beta-gallium selenide [P6$_{3}$/mmc, no. 194], +2.4% (0001) biaxial strain by PET-MAD-S 1.6+D3(BJ) (machine-learned potential) => average volume per atom 25.3 Å³/atom; vs experiment: unstrained GaSe (P63/mmc): volume = 24.13 Å³/atom (diffraction)
Hf2 Zn1 [I4/mmm, no. 139] by MACE-MPA-0 (machine-learned potential) => average volume per atom 19.7 Å³/atom
ZrTiO$_{4}$ (zirconium titanate) [P$\bar{4}$m2, no. 115], 8 GPa by GGA-PBE => average volume per atom 10.4 Å³/atom
Pt2 Si3 V1 [Pmc2$_{1}$, no. 26] by PET-OMat-S (machine-learned potential) => average volume per atom 14.5 Å³/atom
Cd6S5Te [P3m1] by PET-OMat-S (machine-learned potential) => average volume per atom 27.7 Å³/atom
As3 O14 P1 Si2 [P1, no. 1], -2% (001) biaxial strain by PET-OMAD-S (machine-learned potential) => average volume per atom 10.2 Å³/atom
B1 Mn3 [Cmcm, no. 63] by GGA-PBE (remark: doubtful) => average volume per atom 9.3 Å³/atom
Cd1 Cu2 F8 Zn1 [Cmme, no. 67] by GGA-PBE => average volume per atom 12.1 Å³/atom
Sb$_{2}$S$_{3}$ (antimony trisulfide) [R$\bar{3}$m, no. 166] by PBE+D3(BJ) => average volume per atom 23.6 Å³/atom; vs experiment: Sb2S3 (Pnma): volume = 24.16 Å³/atom (diffraction)
Cd3 Se1 Te2 [P3m1, no. 156], -1.2% [0001] uniaxial strain by PET-MAD-S 1.6 (machine-learned potential) => average volume per atom 32.9 Å³/atom
Al2 Ga1 N4 Y1 [Cmmm, no. 65] by GGA-PBE => average volume per atom 10.5 Å³/atom
B2 MgAg [Pm$\bar{3}$m, no. 221] by GGA-PBEsol => average volume per atom 17.7 Å³/atom; vs experiment: volume = 17.64 Å³/atom (diffraction)